Simulation summary

HfOF2 (P4/mmm) (at 3 GPa) was studied in GGA-PBE, where its mean atomic volume equals 17 Å³ per atom.

Fe2SeTe (P-6m2) (-3% uniaxial strain along [1-100]) was studied in GGA-PBEsol, where its mean atomic volume equals 16 Å³ per atom.

InPO4 (#152) was studied in r²SCAN, where its mean atomic volume equals 14 Å³ per atom. When InPO4 (Cmcm) is measured, the volume is 11.75 Å³/atom (diffraction).

Within GGA-PBEsol, Hg2SeTe (P-4m2) is found to have a mean atomic volume of 32 Å³ per atom.

Co3NiCu4 (C2) was studied in EAM (force field), where its mean atomic volume equals 11 Å³ per atom.

TaNb2N3 (#8) ((001) plane strained biaxially by +3%) was studied in GGA-PBE, where its mean atomic volume equals 11 Å³ per atom.

Within PET-MAD-S 1.6 (machine-learned potential), ordered Ta0.75Nb0.25C (#47) is found to have a mean atomic volume of 11 Å³ per atom.

CaFCl (#129) ((001) plane strained biaxially by +0.75%) was studied in r2SCAN+D3(BJ), where its mean atomic volume equals 17 Å³ per atom. As measured, unstrained CaFCl (P4/nmm) has a volume of 17.23 Å³/atom (diffraction).

Within GGA-PBEsol, LuScNi4O8 (#12) is found to have a mean atomic volume of 11 Å³ per atom.

Within PBE+D3(BJ), NaSH (#129) is found to have a mean atomic volume of 18 Å³ per atom.

Within DFT-LDA, cubic perovskite LaAlO3 is found to have a mean atomic volume of 11 Å³ per atom. Experiment gives it a volume of 11.11 Å³/atom (diffraction).

Within GGA-PBEsol, wurtzite ZnS is found to have a mean atomic volume of 19 Å³ per atom. As measured, ZnS (P63mc) has a volume of 19.81 Å³/atom (diffraction).

fcc Cu was studied in r²SCAN, where its mean atomic volume equals 11 Å³ per atom. Experimentally, Cu (Fm-3m) has a volume of 11.58 Å³/atom (diffraction).

Within PET-OMat-S (machine-learned potential), VTaO4 (#115) is found to have a mean atomic volume of 10 Å³ per atom.

β-Si3N4 (P63/m) (-2% biaxial strain in the (10-10) plane) was studied in GFN1-xTB (tight binding), where its mean atomic volume equals 11 Å³ per atom. As measured, unstrained Si3N4 (P63/m) has a volume of 10.40 Å³/atom (295 K, diffraction).

Within PET-OMat-S (machine-learned potential), alpha-Ti is found to have a mean atomic volume of 17 Å³ per atom. Experiment gives it a volume of 17.66 Å³/atom (diffraction).